First-principles data

revPBE+D3 run on hexagonal WC finished: isotropic shear modulus = 302 GPa, isotropic Young's modulus = 726 GPa, isotropic Poisson's ratio = 0.203, elastic constant C11 = 744 GPa, elastic constant C12 = 245 GPa, elastic constant C13 = 178 GPa [lab value: shear modulus 262 GPa (298 K), Young's modulus 717 GPa (fibre or wire, tensile), Poisson's ratio 0.21 (ceramic, typical value), C11 720 GPa (single crystal), C12 254 GPa (single crystal, ultrasonic pulse-echo), C13 267 GPa (single crystal)]
DFT (PBEsol) run on rhombohedral Sb finished: isotropic shear modulus = 31.2 GPa, isotropic Young's modulus = 76.1 GPa, isotropic Poisson's ratio = 0.220, elastic constant C11 = 105 GPa, elastic constant C12 = 25.4 GPa, elastic constant C13 = 27.8 GPa [lab value: shear modulus 19.6 GPa (291 K), Young's modulus 78 GPa (rhombohedral), Poisson's ratio 0.33 (rhombohedral, polycrystal, derived from measured elastic moduli), C11 101.3 GPa (single crystal, 295 K), C12 34.5 GPa (single crystal, 295 K), C13 29.2 GPa (single crystal, 295 K)]
r²SCAN+D4 run on CoP [Pnma] finished: isotropic shear modulus = 122 GPa, isotropic Young's modulus = 305 GPa, isotropic Poisson's ratio = 0.253, elastic constant C11 = 393 GPa, elastic constant C12 = 131 GPa, elastic constant C13 = 118 GPa
MS2 run on IrAs3 [Im-3] finished: isotropic shear modulus = 97.1 GPa, isotropic Young's modulus = 239 GPa, isotropic Poisson's ratio = 0.229, elastic constant C11 = 287 GPa, elastic constant C12 = 77.2 GPa, elastic constant C13 = 77.2 GPa
revTPSS run on scheelite ZrGeO4 finished: isotropic shear modulus = 87.9 GPa, isotropic Young's modulus = 233 GPa, isotropic Poisson's ratio = 0.325, elastic constant C11 = 401 GPa, elastic constant C12 = 175 GPa, elastic constant C13 = 135 GPa
r²SCAN+rVV10 run on NiSO4·H2O [C2/c] finished: isotropic shear modulus = 30.4 GPa, isotropic Young's modulus = 80.3 GPa, isotropic Poisson's ratio = 0.319, elastic constant C11 = 179 GPa, elastic constant C12 = 75.5 GPa, elastic constant C13 = 45.2 GPa
revTPSS run on Tb3Fe5O12 [Ia-3d] finished: isotropic shear modulus = 67.9 GPa, isotropic Young's modulus = 178 GPa, isotropic Poisson's ratio = 0.313, elastic constant C11 = 252 GPa, elastic constant C12 = 112 GPa, elastic constant C13 = 112 GPa
rev-vdW-DF2 run on bcc Nb finished: isotropic shear modulus = 23.8 GPa, isotropic Young's modulus = 68.5 GPa, isotropic Poisson's ratio = 0.436, elastic constant C11 = 248 GPa, elastic constant C12 = 142 GPa, elastic constant C13 = 142 GPa [lab value: shear modulus 38 GPa (bcc), Young's modulus 103 GPa (wire), Poisson's ratio 0.38 (annealed), C11 245 GPa (bcc), C12 134 GPa (single crystal, 300 K)]
revPBE+D3 run on LiGdF4 [I41/a] finished: isotropic shear modulus = 29.9 GPa, isotropic Young's modulus = 79.2 GPa, isotropic Poisson's ratio = 0.326, elastic constant C11 = 110 GPa, elastic constant C12 = 50.6 GPa, elastic constant C13 = 56.5 GPa
PBE0 run on α-Co2SiO4 finished: isotropic shear modulus = 65.0 GPa, isotropic Young's modulus = 170 GPa, isotropic Poisson's ratio = 0.307, elastic constant C11 = 201 GPa, elastic constant C12 = 99.4 GPa, elastic constant C13 = 100 GPa [lab value: shear modulus 62 GPa (olivine, single crystal, 298 K, isotropic average), Poisson's ratio 0.317 (300 K, isotropic, derived from measured elastic moduli)]
RPBE run on Cu3SbSe4 [I-42m] finished: isotropic shear modulus = 19.6 GPa, isotropic Young's modulus = 52.0 GPa, isotropic Poisson's ratio = 0.328, elastic constant C11 = 68.2 GPa, elastic constant C12 = 41.9 GPa, elastic constant C13 = 41.7 GPa [lab value: shear modulus 19 GPa (298 K), Young's modulus 53 GPa (298 K), Poisson's ratio 0.3 (polycrystal, 96.6% dense, 295 K, from measured sound velocities)]
r²SCAN+rVV10 run on Mo2BC [Cmcm] finished: isotropic shear modulus = 199 GPa, isotropic Young's modulus = 500 GPa, isotropic Poisson's ratio = 0.254, elastic constant C11 = 566 GPa, elastic constant C12 = 215 GPa, elastic constant C13 = 225 GPa [lab value: Young's modulus 460 GPa (orthorhombic)]
vdW-DF3-opt2 run on L12 ZrRh3 finished: isotropic shear modulus = 120 GPa, isotropic Young's modulus = 305 GPa, isotropic Poisson's ratio = 0.276, elastic constant C11 = 339 GPa, elastic constant C12 = 171 GPa, elastic constant C13 = 171 GPa
r²SCANh run on Rh [Fm-3m] finished: isotropic shear modulus = 174 GPa, isotropic Young's modulus = 436 GPa, isotropic Poisson's ratio = 0.255, elastic constant C11 = 473 GPa, elastic constant C12 = 208 GPa, elastic constant C13 = 208 GPa [lab value: shear modulus 153 GPa, Young's modulus 373 GPa (mechanical resonance at room temperature), Poisson's ratio 0.26 (polycrystal, 295 K), C11 413 GPa (single crystal), C12 193.5 GPa (single crystal, 300 K)]
r²SCAN+D3 run on EuIrGe3 [I4mm] finished: isotropic shear modulus = 49.9 GPa, isotropic Young's modulus = 130 GPa, isotropic Poisson's ratio = 0.298, elastic constant C11 = 183 GPa, elastic constant C12 = 54.3 GPa, elastic constant C13 = 76.7 GPa
MS2 run on forsterite (Mg2SiO4) [Pnma] finished: isotropic shear modulus = 82.8 GPa, isotropic Young's modulus = 206 GPa, isotropic Poisson's ratio = 0.241, elastic constant C11 = 206 GPa, elastic constant C12 = 74.3 GPa, elastic constant C13 = 70.2 GPa [lab value: shear modulus 80 GPa (forsterite, 298 K, ultrasonic interferometry), Young's modulus 201 GPa (orthorhombic, polycrystal, 293 K), Poisson's ratio 0.242 (forsterite)]
r²SCAN+D3 run on 211 MAX phase Ta2AlC finished: isotropic shear modulus = 133 GPa, isotropic Young's modulus = 331 GPa, isotropic Poisson's ratio = 0.243, elastic constant C11 = 368 GPa, elastic constant C12 = 139 GPa, elastic constant C13 = 138 GPa [lab value: shear modulus 121 GPa (polycrystal, experiment), Young's modulus 292 GPa (polycrystal, experiment), Poisson's ratio 0.2 (211 MAX phase)]
r²SCAN0 run on Ca4LaO(BO3)3 [Cm] finished: isotropic shear modulus = 43.7 GPa, isotropic Young's modulus = 115 GPa, isotropic Poisson's ratio = 0.319, elastic constant C11 = 167 GPa, elastic constant C12 = 71.0 GPa, elastic constant C13 = 86.3 GPa
vdW-DF3-opt2 run on modified-fluorite RuO2 finished: isotropic shear modulus = 155 GPa, isotropic Young's modulus = 397 GPa, isotropic Poisson's ratio = 0.278, elastic constant C11 = 484 GPa, elastic constant C12 = 206 GPa, elastic constant C13 = 206 GPa
optB86b-vdW run on CdSb-type ZnSb finished: isotropic shear modulus = 29.4 GPa, isotropic Young's modulus = 74.0 GPa, isotropic Poisson's ratio = 0.259, elastic constant C11 = 86.2 GPa, elastic constant C12 = 32.1 GPa, elastic constant C13 = 32.3 GPa [lab value: shear modulus 32.16 GPa (single crystal, 300 K, Hill average of ultrasonic elastic constants), Young's modulus 80.6 GPa (single crystal, 300 K, Hill average of ultrasonic elastic constants), Poisson's ratio 0.253 (single crystal, 300 K, Hill average of ultrasonic elastic constants)]
r²SCAN+D3 run on rock-salt YbS [Fm-3m] finished: isotropic shear modulus = 58.4 GPa, isotropic Young's modulus = 138 GPa, isotropic Poisson's ratio = 0.178, elastic constant C11 = 193 GPa, elastic constant C12 = 10.2 GPa, elastic constant C13 = 10.2 GPa
rev-vdW-DF2 run on Mg7Si4O14(OH)2 [C2] finished: isotropic shear modulus = 89.5 GPa, isotropic Young's modulus = 221 GPa, isotropic Poisson's ratio = 0.232
rVV10 run on zinc-blende ZnSe finished: isotropic shear modulus = 25.6 GPa, isotropic Young's modulus = 66.8 GPa, isotropic Poisson's ratio = 0.303, elastic constant C11 = 77.8 GPa, elastic constant C12 = 46.0 GPa, elastic constant C13 = 46.0 GPa [lab value: shear modulus 28.5 GPa (polycrystal), Young's modulus 67 GPa (zincblende), Poisson's ratio 0.28 (sphalerite, CVD material), C11 81 GPa (298 K), C12 50.6 GPa (295 K, ultrasonic pulse echo)]
r²SCAN+D4 run on alpha-Sr3(PO4)2 finished: isotropic shear modulus = 52.0 GPa, isotropic Young's modulus = 133 GPa, isotropic Poisson's ratio = 0.278, elastic constant C11 = 164 GPa, elastic constant C12 = 66.7 GPa, elastic constant C13 = 57.2 GPa
DFT (r2SCAN) run on TiP-type MoC finished: isotropic shear modulus = 139 GPa, isotropic Young's modulus = 369 GPa, isotropic Poisson's ratio = 0.324, elastic constant C11 = 538 GPa, elastic constant C12 = 167 GPa, elastic constant C13 = 316 GPa [lab value: MoC (hexagonal): Poisson's ratio 0.204]
vdW-DF3-opt2 run on hübnerite (MnWO4) finished: isotropic shear modulus = 59.8 GPa, isotropic Young's modulus = 156 GPa, isotropic Poisson's ratio = 0.305, elastic constant C11 = 190 GPa, elastic constant C12 = 89.6 GPa, elastic constant C13 = 103 GPa
r²SCAN+rVV10 run on chalcopyrite-type ZnSnP2 finished: isotropic shear modulus = 43.5 GPa, isotropic Young's modulus = 110 GPa, isotropic Poisson's ratio = 0.260, elastic constant C11 = 114 GPa, elastic constant C12 = 56.7 GPa, elastic constant C13 = 56.9 GPa
BLYP run on cubic perovskite KNiF3 finished: isotropic shear modulus = 36.4 GPa, isotropic Young's modulus = 93.2 GPa, isotropic Poisson's ratio = 0.282, elastic constant C11 = 128 GPa, elastic constant C12 = 42.6 GPa, elastic constant C13 = 42.6 GPa [lab value: shear modulus 45.6 GPa (cubic perovskite, 298 K, Hill average of measured single-crystal elastic constants, ultrasonic pulse), Poisson's ratio 0.273 (perovskite, 298 K, Hill average of measured single-crystal constants, ultrasonic pulse)]
optB86b-vdW run on half-Heusler HfCoSb [F-43m] finished: isotropic shear modulus = 85.2 GPa, isotropic Young's modulus = 215 GPa, isotropic Poisson's ratio = 0.261, elastic constant C11 = 287 GPa, elastic constant C12 = 81.0 GPa, elastic constant C13 = 81.0 GPa [lab value: Young's modulus 192 GPa (half-Heusler, polycrystal, spark plasma sintered, PEM)]
DFT (PBEsol) run on FeOCl [Pmmn] finished: isotropic shear modulus = 14.9 GPa, isotropic Young's modulus = 37.1 GPa, isotropic Poisson's ratio = 0.244, elastic constant C11 = 120 GPa, elastic constant C12 = 47.3 GPa, elastic constant C13 = 3.5 GPa
vdW-DF-cx run on orthorhombic SnSe [Pnma] finished: isotropic shear modulus = 22.4 GPa, isotropic Young's modulus = 55.9 GPa, isotropic Poisson's ratio = 0.247, elastic constant C11 = 74.9 GPa, elastic constant C12 = 14.6 GPa, elastic constant C13 = 18.1 GPa [lab value: shear modulus 16 GPa (α), Young's modulus 39 GPa (α), Poisson's ratio 0.22 (α)]
DFT (PBE) run on Li2B4O7 [I41cd] finished: isotropic shear modulus = 41.2 GPa, isotropic Young's modulus = 91.9 GPa, isotropic Poisson's ratio = 0.115, elastic constant C11 = 120 GPa, elastic constant C12 = 9.0 GPa, elastic constant C13 = 24.7 GPa [lab value: C11 127.6 GPa (single crystal, 298 K, plate resonance), C12 1.5 GPa (tetragonal), C13 30 GPa (single crystal)]